{"formula": "body-centered cubic Mo", "case": "+1.6% (110) biaxial strain", "xc": "vdW-DF-cx", "density of states within about 0.2 eV of the Fermi level [states/eV per atom]": 0.643, "mean Fermi velocity [10⁵ m/s]": 7.732, "Drude plasma energy (mean over directions) [eV]": 8.620, "resistivity times mean free path, ρλ (mean over directions) [10⁻¹⁶ Ω m²]": 5.998, "energy relative to the unstrained cell [meV/atom]": 11.03, "mean in-plane stress, positive in tension [GPa]": 6.955, "lab value": "Mo (Im-3m): product of resistivity and mean free path 7.7 10⁻¹⁶ Ω m² (film, 295 K, by Fuchs' model, Fuchs-Sondheimer fit of resistivity against thickness); unstrained Mo (Im-3m): plasma energy 5.78 eV (from infrared Drude fit, optical)"}
{"formula": "TaHfN", "sg": "Pmn21, No. 31", "xc": "r2SCAN+SOC", "density of states within about 0.2 eV of the Fermi level [states/eV per atom]": 0.209}
{"formula": "ordered Sn0.375Si0.125Ge0.5", "sg": "Cm, No. 8", "case": "under 1 GPa pressure", "xc": "optB86b-vdW", "density of states within about 0.2 eV of the Fermi level [states/eV per atom]": 0.105}
{"formula": "ordered Ge0.5Sn0.5S1.5Te0.5", "sg": "P3m1, No. 156", "case": "-1.5% (0001) biaxial strain", "xc": "r2SCAN+D3(BJ)", "density of states within about 0.2 eV of the Fermi level [states/eV per atom]": 0.316, "mean in-plane stress, positive in tension [GPa]": -2.208}
{"formula": "Ag2In2AuSb", "sg": "R-3m, No. 166", "xc": "DFT (PBEsol)", "density of states within about 0.2 eV of the Fermi level [states/eV per atom]": 0.349, "Drude plasma energy (mean over directions) [eV]": 6.034, "Drude plasma energy (in the basal plane) [eV]": 6.078, "Drude plasma energy (along c) [eV]": 5.944, "resistivity times mean free path, ρλ (mean over directions) [10⁻¹⁶ Ω m²]": 13.58, "resistivity times mean free path, ρλ (in the basal plane) [10⁻¹⁶ Ω m²]": 13.24}
{"formula": "RhCoLa", "sg": "Imma, No. 74", "case": "cell parameters taken from LaIrRh", "xc": "HISS", "density of states within about 0.2 eV of the Fermi level [states/eV per atom]": 0.519, "spin polarisation near the Fermi level [%]": -14.85, "largest spin moment on one atom [μB]": 1.943}
{"formula": "CuCoW", "sg": "Imm2, No. 44", "xc": "HISS", "density of states within about 0.2 eV of the Fermi level [states/eV per atom]": 0.382, "mean Fermi velocity [10⁵ m/s]": 6.024}
{"formula": "LaRhBN", "sg": "P4/nmm", "xc": "r2SCAN+rVV10", "density of states within about 0.2 eV of the Fermi level [states/eV per atom]": 0.202}